Computed values

Crystal; Space group; observed; Theory; Remark; Result
Al2Cr4S7; P1; -; r2SCAN; -; "largest site-resolved magnetic moment 3.35 Bohr magnetons; magnetic polarization J 0.00 T; absolute value of the spin polarization at EF 0.0 %; energy by which FM order is favored over the best competing order -65 meV per magnetic atom"
YCo4Ni8; I4/mmm; -; r2SCAN; -; "largest site-resolved magnetic moment 2.01 Bohr magnetons; magnetic polarization J 0.90 T; absolute value of the spin polarization at EF 64 %; energy by which FM order is favored over the best competing order 69 meV per magnetic atom"
Ni₂CoSi; F-43m; -; r2SCAN; -; "largest site-resolved magnetic moment 1.52 Bohr magnetons; magnetic polarization J 0.54 T; absolute value of the spin polarization at EF 64 %; energy by which FM order is favored over the best competing order 1 meV per magnetic atom"
BaCrF4; I4/mcm; -; PBE; -; "largest site-resolved magnetic moment 2.97 Bohr magnetons; magnetic polarization J 0.00 T; energy by which FM order is favored over the best competing order -4 meV per magnetic atom"
VCr2B2; Pmma; -; r2SCAN; -; "largest site-resolved magnetic moment 1.51 Bohr magnetons; magnetic polarization J 0.00 T; absolute value of the spin polarization at EF 0.0 %"
ThFe₃B₂; P6/mmm; -; r2SCAN; the magnetic order is undecided; "largest site-resolved magnetic moment 2.19 Bohr magnetons; magnetic polarization J 0.00 T; absolute value of the spin polarization at EF 0.0 %; energy by which FM order is favored over the best competing order -22 meV per magnetic atom"
Cs₂CuCl₄; Pnma; Cs2CuCl4 (I4/mmm): saturation moment per atom = 0.1457 μB (along c, 2 K, magnetometry); r2SCAN; the magnetic order is undecided; "largest site-resolved magnetic moment 0.58 Bohr magnetons; magnetic polarization J 0.00 T; energy by which FM order is favored over the best competing order -1 meV per magnetic atom"
NiFeOF₃; Pmn2₁; -; r2SCAN+rVV10; -; "largest site-resolved magnetic moment 3.69 Bohr magnetons; magnetic polarization J 0.00 T; energy by which FM order is favored over the best competing order -191 meV per magnetic atom"
YCo3Ni2; P6/mmm; -; PBEsol; -; "largest site-resolved magnetic moment 1.49 Bohr magnetons; magnetic polarization J 0.70 T; absolute value of the spin polarization at EF 72 %; energy by which FM order is favored over the best competing order 25 meV per magnetic atom"
Li2Y2MoO5; P-1; -; r2SCAN+U; -; "largest site-resolved magnetic moment 2.12 Bohr magnetons; magnetic polarization J 0.00 T"
Fe6GeAs2; P-62m; -; PBE; -; "largest site-resolved magnetic moment 2.24 Bohr magnetons; magnetic polarization J 1.17 T; absolute value of the spin polarization at EF 72 %; energy by which FM order is favored over the best competing order 71.7 meV per magnetic atom"
MgFe₂Ni₆Ge₄; P6/mmm; -; r2SCAN; -; "largest site-resolved magnetic moment 3.30 Bohr magnetons; magnetic polarization J 0.00 T; absolute value of the spin polarization at EF 0.0 %; energy by which FM order is favored over the best competing order -39 meV per magnetic atom"
Co₂ZrGe; Fm-3m; -; r2SCAN; -; "largest site-resolved magnetic moment 1.21 Bohr magnetons; magnetic polarization J 0.42 T; absolute value of the spin polarization at EF 100 %; energy by which FM order is favored over the best competing order 140 meV per magnetic atom"
CsKCrI₄; I-4m2; -; r2SCAN; -; "largest site-resolved magnetic moment 3.70 Bohr magnetons; magnetic polarization J 0.00 T; energy by which FM order is favored over the best competing order -1 meV per magnetic atom"
monoclinic Sr₂FeWO₆; -; ordered moment = 3.86 μB (for Fe, 10 K, neutron powder diffraction); r2SCAN+U; -; "largest site-resolved magnetic moment 3.45 Bohr magnetons; magnetic polarization J 0.00 T; energy by which FM order is favored over the best competing order -8 meV per magnetic atom"
cubic Laves phase EuAl₂; -; -; r2SCAN; -; "largest site-resolved magnetic moment 6.86 Bohr magnetons; magnetic polarization J 0.00 T; absolute value of the spin polarization at EF 0.0 %; energy by which FM order is favored over the best competing order -13 meV per magnetic atom"
Mg₄Ni₃O₈; I4/mmm; -; r2SCAN+U; -; "largest site-resolved magnetic moment 1.65 Bohr magnetons; magnetic polarization J 0.00 T; energy by which FM order is favored over the best competing order -126 meV per magnetic atom"
Li₄MnOCl₄; P3m1; -; r2SCAN; -; "largest site-resolved magnetic moment 4.04 Bohr magnetons; magnetic polarization J 0.00 T; energy by which FM order is favored over the best competing order -115 meV per magnetic atom"
FeO2; I-42d; -; HSE06; -; "largest site-resolved magnetic moment 2.90 Bohr magnetons; magnetic polarization J 0.00 T"
Th₃Mn₂Co₂Si₄; Immm; -; r2SCAN; -; "largest site-resolved magnetic moment 3.53 Bohr magnetons; magnetic polarization J 0.00 T; absolute value of the spin polarization at EF 0.0 %; energy by which FM order is favored over the best competing order -129.3 meV per magnetic atom"
KCaMnO₄; Fdd2; -; r2SCAN+U; the magnetic order is undecided; "largest site-resolved magnetic moment 1.55 Bohr magnetons; magnetic polarization J 0.22 T; energy by which FM order is favored over the best competing order 0.0 meV per magnetic atom"
EuB₂S₄; I422; -; r2SCAN+rVV10; -; "largest site-resolved magnetic moment 6.86 Bohr magnetons; magnetic polarization J 0.63 T; energy by which FM order is favored over the best competing order 2 meV per magnetic atom"
UNiSi₃; Cmmm; -; r2SCAN; -; "largest site-resolved magnetic moment 2.15 Bohr magnetons; magnetic polarization J 0.00 T; absolute value of the spin polarization at EF 0.0 %; energy by which FM order is favored over the best competing order -42 meV per magnetic atom"
AgAuF₉; P1; -; PBE; -; "largest site-resolved magnetic moment 0.47 Bohr magnetons; magnetic polarization J 0.00 T; energy by which FM order is favored over the best competing order 0.0 meV per magnetic atom"